DFT results

[PET-OMAD-S+D3(BJ) (machine-learned potential)] antifluorite dipotassium selenide [Fm-3m, No. 225], at 1 GPa: volume per atom = 33 Å^3/atom; vs expt.: K2Se (Fm-3m) at ambient pressure: volume 37.69 Å³/atom (diffraction)
[PBEsol] α-elemental tin: volume per atom = 35 Å^3/atom; vs expt.: volume 34.19 Å³/atom (diffraction)